Computed values

CdMgSSe (11-20) surface (P3m1), t_film = 10.4 Å / HSE06 / calculated minimum direct band gap 3.164 eV
InGa3N2As2 (P3m1), (11-20) surface, 5.4 Å film / HSE03 / calculated minimum direct band gap 1.330 eV
ZnMgS2 (010) surface (Pnma), t_film = 9.1 Å / LDA / calculated minimum direct band gap 2.222 eV
TaInO3 (010) surface (C2/m), t_film = 8.3 Å / HISS / calculated minimum direct band gap 2.672 eV
SrTe (P63/mmc), (10-10) surface, 8.0 Å film / HISS+SOC / calculated minimum direct band gap 2.956 eV; vs measured: bulk SrTe (Fm-3m): smallest direct gap 3.6 eV (optical spectroscopy)
AlScY2O6 (R-3) / PBEsol / calculated minimum direct band gap 4.369 eV
BeMgSe2 (11-20) surface (P3m1), t_film = 7.8 Å / PBEsol+D3(BJ) / calculated minimum direct band gap 3.023 eV
RuTaLiSi (F-43m) / HSE06 / calculated minimum direct band gap 2.278 eV
Sc4BBrCl4 (010) surface (C2/m), t_film = 7.1 Å / HSEsol (remark: doubtful) / calculated minimum direct band gap 0.355 eV
In5AsSb4 (010) surface (Cm), t_film = 6.8 Å / HSE06 / calculated minimum direct band gap 1.114 eV
platinum disulphide (Pbca), ultrathin sheet, 4-layer stack / rev-vdW-DF2 / calculated minimum direct band gap 1.351 eV
LuVO4 (P2/c), (001) surface, 5.1 Å film / HISS / calculated minimum direct band gap 5.334 eV; vs measured: bulk LuVO4 (I41/amd): band gap 3.79 eV (normal-incidence reflectance maximum)